DFT-PBEsol predicts that Co2Ni9As in P4/mmm has a mean atomic volume of 11 Å3/atom. PET-OMAD-S (machine-learned potential) gives Al3Ga2N4P in I-4m2, no. 119 a mean atomic volume of 12 Å3/atom. r²SCAN+D4 gives Al2CdC in P63/mmc, no. 194 a mean atomic volume of 14 Å3/atom. DFT-r2SCAN predicts that silver indium sulfide in R-3m, no. 166 (under 16 GPa pressure) has a mean atomic volume of 17 Å3/atom. Experimentally, AgInS2 (R-3m) at ambient pressure has a volume of 19.76 Å³/atom (diffraction). DFT-r2SCAN gives Ti3Nb3Pt2 in Pmm2 a mean atomic volume of 17 Å3/atom. PET-MAD-S 1.6+D3(BJ) (machine-learned potential) gives RbKNaSb in P-3m1 a mean atomic volume of 38 Å3/atom. MS1 predicts that LuYN2 in P-3m1, no. 164 (under 4 GPa pressure) has a mean atomic volume of 14 Å3/atom. DFT-PBEsol gives CoFeZr in Imma, no. 74 (remark: doubtful: it relaxed to a cell whose proportions differ from the given one's by over 8%) a mean atomic volume of 13 Å3/atom. DFT-r2SCAN gives Mg2GaN in R-3m a mean atomic volume of 16 Å3/atom. DFT-PBEsol predicts that Al8W in I4/mmm, no. 139 ((001) in-plane biaxial strain of +1%) has a mean atomic volume of 16 Å3/atom. r²SCAN+D3(BJ) gives CH2N4 in P1, no. 1 a mean atomic volume of 10 Å3/atom. DFT-PBEsol predicts that GaNiTa in Cmcm, no. 63 has a mean atomic volume of 14 Å3/atom. GFN1-xTB (tight binding) gives bismuth monotelluride in P63/mmc, no. 194 a mean atomic volume of 30 Å3/atom. Measurements on BiTe (P-3m1) find a volume of 33.94 Å³/atom (diffraction). DFT-PBEsol gives VTaSi in P-62m, no. 189 a mean atomic volume of 14 Å3/atom. rVV10 gives C7H7ClO4 in P-1 (+1.5% biaxial strain in the (010) plane) a mean atomic volume of 10 Å3/atom. Experimentally, unstrained C7H7ClO4 (P-1) has a volume of 10.36 Å³/atom (120 K, diffraction). TM predicts that NiCu in Pmma, no. 51 has a mean atomic volume of 11 Å3/atom. rev-vdW-DF2 gives SnNbTiS6 in P-31c, no. 163 a mean atomic volume of 21 Å3/atom. DFT-r2SCAN predicts that InGaS3 in P61 (at 1.5 GPa) has a mean atomic volume of 23 Å3/atom. optB86b-vdW+U predicts that In2AlMnCa in P4/mmm, no. 123 (remark: not the ground state; doubtful) has a mean atomic volume of 23 Å3/atom. EAM (force field) predicts that AgNiTi4 in P4/mmm, no. 123 ((110) in-plane biaxial strain of -1%) has a mean atomic volume of 17 Å3/atom. DFT-r2SCAN gives barium disilicide in P4332, no. 212 ((001) in-plane biaxial strain of +1.2%) a mean atomic volume of 26 Å3/atom. In experiments on unstrained BaSi2 (P-3m1), the volume is 25.20 Å³/atom (diffraction). DFT-PBEsol gives Pt3Cu3Co2 in Pm, no. 6 a mean atomic volume of 13 Å3/atom. DFT-HSE06 predicts that AlScGa4Y2N8 in Amm2, no. 38 (-1% uniaxial deformation along [001]) has a mean atomic volume of 13 Å3/atom. DFT-r2SCAN gives molybdenum triboride in R-3m, no. 166 a mean atomic volume of 8 Å3/atom.